First-principles data

According to HSE, Al$_2$GeTe (I-42d, tetragonal) has a calculated smallest direct gap of 1.64 eV, a theoretical density of 3.94 g/cm³ and an energy relative to competing phases of -1 meV per atom.

According to r²SCAN, the (01-1) surface of LiCu15InB15S32 (P1) (remark: may be polar) has a surface energy γ of 0.35 J/m^2.

According to r²SCAN, hexagonal holmium trihydroxide has a V/N of 8.4 A^3/atom. In experiments on it, the volume is 8.63 Å³/atom (diffraction).

According to r²SCAN, Fe6Co6Si5Te3 (P-6) (remark: the magnetic order is undecided) has a maximum local moment m$_{max}$ of 2.60 μB, a magnetization of 0.00 T, an absolute value of the spin polarization at E$_F$ of 0.00 % and a magnetic energy difference ΔE = E$_{other}$ − E$_{FM}$ (lowest-energy other order) of -4 meV per magnetic atom.

According to r²SCAN, Hf$_{16}$Ni$_{31}$HgAl$_{16}$ (Cm, monoclinic) has a K$_0$ of 170 GPa.

According to r²SCAN, CsRb$_5$BaBi$_4$Zr$_4$O$_{18}$ (P3m1, trigonal) has a K$_0$ of 57 GPa.

At the r²SCANh level, Ba3Si2Te2 (P2/c) shows a calculated smallest direct gap of 1.74 eV, a calculated E$_g$ (with SOC) of 1.69 eV, a theoretical density of 4.18 g/cm³ and an energy relative to competing phases of 102 meV per atom.

At the r²SCAN level, MnFeCo4Si2 (P4/mmm) shows a net magnetic moment μ of 1.38 μB/atom. In experiments on Co2Fe0.5Mn0.5Si (alloy, Heusler, Fm-3m), the saturation moment per atom is 1.38 μB (epitaxial film, low temperature, SQUID magnetometry).